Simulation summary

Ti3ON [R3c] by PBEsol+DMFT at 600 K, paramagnetic -> DMFT mass enhancement 1.19, DMFT Sommerfeld coefficient per mole of formula units 9.7 mJ/(mol K²), instantaneous on-site magnetic moment m_inst (DMFT) 1.536 μ_B, long-time local moment from DMFT 0.09 μ_B, DMFT bandgap Eg in the PM phase 0.0 eV
HfNi2Sb [P63/mmc] by a learned potential, Reuss's bound at 300 K, on a structure that the potential relaxed and DFT didn't -> Reuss-averaged bulk modulus BR at 300 K (ML potential) 154.4 GPa
Ca2Fe7O11 [C2/m] by hybrid DFT (HSE06) -> net magnetic moment μ 0.00 μB/atom
SnOs [P213] by DFT (r2SCAN) -> shear modulus G 80.7 GPa, Young's modulus E 212 GPa
alpha-LiAlH4 [P21/c] by DFT (r2SCAN) -> net magnetic moment μ 0.00 μB/atom
ZrNbCu [P4/nmm], (103) surface by DFT (r2SCAN) -> E_surf 1.94 J/m2
SrBa2TeO6(01-12) [R-3] by DFT (r2SCAN) -> E_surf 1.03 J/m2
ZnCoMg [Imma] by DFT (r2SCAN) -> maximum local moment m_max 1.53 μ_B, magnetization 0.00 T, Fermi-level spin polarization magnitude 0.00 %, ferromagnetic stabilization energy relative to the lowest competing magnetic order -5 meV per magnetic atom
inverse perovskite TlCa3N by DFT (r2SCAN) -> shear modulus G 38 GPa, Young's modulus E 92 GPa
GeO [P212121] by DFT (r2SCAN) -> E_f -1.17 eV/atom [expt.: GeO (phase not stated): formation enthalpy -262 kJ/mol, or -1.36 eV/atom (298 K)]
Au5Sc3(110) [P4/mmm] by DFT (r2SCAN) -> E_surf 1.18 J/m2
ordered Ge0.125Si0.875(211) [P-43m] by DFT (r2SCAN) -> E_surf 1.54 J/m2
Al2SiS [I-42d] by AFQMC on cohesion (against r²SCAN) -> cohesive energy correction ΔE_coh from AFQMC 0.06 eV/atom
NiPbF6 [R-3] by DFT (r2SCAN) -> net magnetic moment μ 0.00 μB/atom
CrBa3N3 [P63/m] by DFT (r2SCAN) -> K0 34 GPa
NbLuSr2O6 double perovskite by DFT (r2SCAN) -> ε_elec from r2SCAN 4.32
KBNH5 [P21/c] by HSE06+D3 -> mean atomic volume 11.0 Å³ per atom
rhombohedral BiFeO3 [R3c], transition: Néel by HSE06 fit to orders -> MFA antiferromagnetic ordering temperature T_N by total-energy mapping with the HSE06 hybrid functional 717 K, Weiss temperature θ from exchange constants fitted to HSE06 spin-configuration energies -805 K, HSE06 spin-wave bandwidth from exchange constants fitted to magnetic orderings 75 meV, spin-wave velocity (HSE06, total-energy mapping) 26.2 km s⁻¹ [expt.: highest magnon energy 72.5 meV (at 5 K, by inelastic neutron scattering, on co-aligned single crystals)]
Ga8Cu3Mg3(123) [Immm] by DFT (r2SCAN) -> workfunction 4.23 eV
KCs2SbBr6 [Fm-3m] by AFQMC on cohesion (with the RPA's size correction) -> cohesive energy from auxiliary-field quantum Monte Carlo 2.884 eV/atom, correlation share of E_coh 37 %
Mg2Th(311) [Fd-3m] by DFT (r2SCAN) -> E_surf 1.04 J/m2
LiMgN [Pnma] by AFQMC on cohesion (with the RPA's size correction) -> cohesive energy from auxiliary-field quantum Monte Carlo 3.481 eV/atom, correlation share of E_coh 45 %
MoSi2-type ZnTi2 [I4/mmm] by DFT (r2SCAN) -> net magnetic moment μ 0.00 μB/atom
ScCuSeS [P3m1] by DFT (r2SCAN) -> E_f -1.38 eV/atom